Calculated properties

NpIr2B2C [I4/mmm] | r²SCAN | N_6d(E_F) of Np in states/(eV·Np atom) 0.24 | N_5f(E_F) of Np in states/(eV·Np atom) 0.71 | N_5d(E_F) of Ir in states/(eV·Ir atom) 0.42 | N_2p(E_F) of B in states/(eV·B atom) 0.084 | N_2p(E_F) of C in states/(eV·C atom) 0.18
PbZrBr6 [C2/m] | r²SCAN+rVV10 | nearest-neighbour Zr–Br distance 2.61 Å | nearest-neighbour Pb–Br distance 3.00 Å
K3Ca2NpO6 [C2/m] | r²SCAN+U | V_zz at the Ca nucleus 2.98 ×10²¹ V/m² | η_Q(Ca) 0.11 | magnitude of the Ca quadrupole coupling constant 2.94 MHz | highest zero-field quadrupole resonance frequency of the Ca nuclei 0.629 MHz
CsRbIn2Cl8 [I-4] | r²SCAN+rVV10 shifted to the HSE06 gap | direct-transition absorption onset at α = 1 × 10⁴ cm⁻¹ 5.22 eV | theoretical offset of the absorption onset above the band gap 0.03 eV | direct-transition absorption onset at α = 10 × 10⁴ cm⁻¹ 5.68 eV | α at 589 nm (direct transitions only) 0.00 per μm | ideal solar cell efficiency for a 0.5 μm thick absorber with direct absorption only 0.0 %
MoRh6Ga [P4/mmm] | r²SCAN | width of the photon-energy range with hyperbolic dispersion 0.00 eV | absorptive part ε_2 of the interband dielectric function averaged from 800 to 2500 nm 67
Au2Zn2Ga [Pmmn] | r²SCAN | N_5d(E_F) of Au in states/(eV·Au atom) 0.073 | N_3d(E_F) of Zn in states/(eV·Zn atom) 0.007 | N_4s(E_F) of Ga in states/(eV·Ga atom) 0.094 | N_4p(E_F) of Ga in states/(eV·Ga atom) 0.47
elpasolite-type Cs2KAgF6 | r²SCAN | average Bader volume per Cs atom 35.0 Å^3 | average Bader volume per K atom 17.6 Å^3 | average Bader volume per Ag atom 12.2 Å^3 | average Bader volume per F atom 15.9 Å^3
ScMgNiIr [F-43m] | r²SCAN | net magnetization 0.04 μB/atom
Y3Si6N11 [P4bm] | r²SCAN | average Bader charge of Y 2.12 e | average Bader charge of Si 3.19 e | average Bader charge of N -2.32 e
Cu2Au3Ge [P4/mmm] | r²SCAN | L* 87 | a* (CIELAB colour) 0.00 | colour coordinate b* 7 | CIE 1976 a,b chroma 7
Ce2VCdAs2O2 [P-4m2] | HSE06 | theoretical band gap in one spin channel 2.10 eV
NaCoHP2O7 [P1] | r²SCAN+U shifted to the HSE06 gap | direct-transition absorption onset at α = 1 × 10⁴ cm⁻¹ 5.51 eV | theoretical offset of the absorption onset above the band gap 0.48 eV | direct-transition absorption onset at α = 10 × 10⁴ cm⁻¹ 7.42 eV | α at 589 nm (direct transitions only) 0.00 per μm | ideal solar cell efficiency for a 0.5 μm thick absorber with direct absorption only 0.0 %
La2MgPd4Sb3 [P-4m2] | r²SCAN | shear elastic modulus 28.7 GPa | Young's modulus E 78.2 GPa | Poisson's ratio 0.36 | density 8.12 g cm⁻³ | modulus of hydrostatic compression 95.5 GPa | universal anisotropy index A^U 0.44
Cs3Cr2I9 [P63/mmc] | r²SCAN+U+rVV10 | cell volume per atom 40.2 Å3/atom; vs observed: volume 40.33 Å³/atom (diffraction)
La3Ni4Ge2Si2 [Immm] | r²SCAN | average Bader charge of La 1.52 e | average Bader charge of Ni -0.57 e | average Bader charge of Ge -0.91 e | average Bader charge of Si -0.23 e
Sc8FeGa2 [C2/m] | r²SCAN | mean local plus induced spin moment per Fe atom 2.97 Bohr magnetons
HgSiPH [P3m1] | r²SCAN+rVV10 | electron effective mass in the ab plane 0.18 m_0 | electron effective mass along c 0.47 m_0
ZrTi2In4 [I4/mmm] | r²SCAN | σ_abs/V for a small spherical nanoparticle in water at λ = 400–700 nm 14 μm²/μm³ | σ_abs/V for a small spherical nanoparticle in water at λ = 700–1350 nm 5.7 μm²/μm³
NiCu2Al6 [Immm] | r²SCAN | interband part of Im ε(ω) at a photon energy of 3 eV 28 | interband part of Im ε(ω) at a photon energy of 5 eV 5.5
Ba3Pt [Cmmm] | r²SCAN+rVV10 (remark: elastically unstable) | C44 -6.6 GPa | C55 5.8 GPa | C66 11.7 GPa
GdCu5 [F-43m] | r²SCAN | σ_abs/V for a small spherical nanoparticle in water at λ = 400–700 nm 18 μm²/μm³ | σ_abs/V for a small spherical nanoparticle in water at λ = 700–1350 nm 7.1 μm²/μm³
Cu2Au8Ge [Immm] | r²SCAN | absorptive part ε_2 of the interband dielectric function averaged from 800 to 2500 nm 46
RhPtCuAl [F-43m] | r²SCAN | nearest-neighbour Pt–Cu distance 2.58 Å | nearest-neighbour Rh–Al distance 2.58 Å | nearest-neighbour Rh–Cu distance 2.58 Å
BaCu6Sn2 [P4/mmm] | r²SCAN | free-carrier plasma energy without interband screening 4.92 eV | minimum Drude plasma frequency over polarization directions 4.77 eV | first (lowest) plasmon energy 12.14 eV | plasmonic quality factor −ε_1/ε_2 at 633 nm 0.62 | solar absorptance at zero transmittance 35 % | T_vis of a 10 nm film 30 %
Cu3Fe4(PO4)6 [P-1] | r²SCAN+U | average Bader charge of Cu 1.36 e | average Bader charge of Fe 2.04 e | average Bader charge of P 3.89 e | average Bader charge of O -1.48 e
VNi4Ir [C2/m] | r²SCAN | C44 96.8 GPa | C55 89.5 GPa | C66 114 GPa | C15 45.8 GPa | C25 -34.0 GPa | C35 0.9 GPa
CaPtBi [P63mc] | r²SCAN | DOS at E_F 0.71 per eV per atom
Mg8InAl2 [Imm2] | r²SCAN | E_f 0.00 eV/atom
rhombohedral silver bismuth selenide [R-3m] | r²SCAN shifted to the HSE06 gap+SOC | ordinary refractive index at 589 nm 5.90 | c-axis refractive index at 589 nm 6.28
Ba2RuAuN [P4/mmm] | r²SCAN+rVV10 | worst-axis resistivity scaling figure of merit ρ_0 × λ 40.5 ×10⁻¹⁶ Ω m²
diyttrium carbide (Y2C) [P-3m1] | r²SCAN+rVV10 | bulk elastic modulus 63 GPa
Tl4SrU3O12 [Im-3m] | r²SCAN | E_f -2.62 eV/atom